When B1 chromium mononitride is calculated with GGA-PBE (remark: not the ground state), the mean density of states in a window of roughly ±0.2 eV centred on E_F is 1.179 states/eV per atom, the average v_F is 2.149 10⁵ m/s, the spin polarisation near the Fermi level is 71.88 % and the highest spin moment of any atom is 2.122 Bohr magnetons. In the lab, CrN (Fm-3m) shows an ordered moment of 2.4 μB (for Cr, in the orthorhombic phase below the Néel point, by neutron diffraction).
When CoAl3 (P4/mmm) is calculated with r²SCAN, the lattice constant a is 2.728 Å, the lattice parameter c is 7.404 Å, the theoretical density is 4.215 g/cm³ and the mean NN distance is 2.520 Å.
We ran GGA-PBE on GaAlAsSb (P3m1) (under uniaxial strain of -1.6% in the [0001] direction) (remark: without LO-TO splitting) and found that its highest optical phonon frequency at Γ is 313 cm-1.
We ran GGA-PBE on alpha-rhodium sesquioxide and found that its lattice constant a is 5.176 Å, its lattice parameter c is 14.02 Å, its theoretical density is 7.774 g/cm³, its mean NN distance is 2.050 Å, its shortest bond length from O to its first coordination sphere is 2.050 Å and its first-shell O bond distance (max.) is 2.084 Å. As measured, it has a = 5.108, c = 13.87 Å (corundum, low-temperature modification) and a density of 8.2 g/cm³ (hexagonal, 298 K).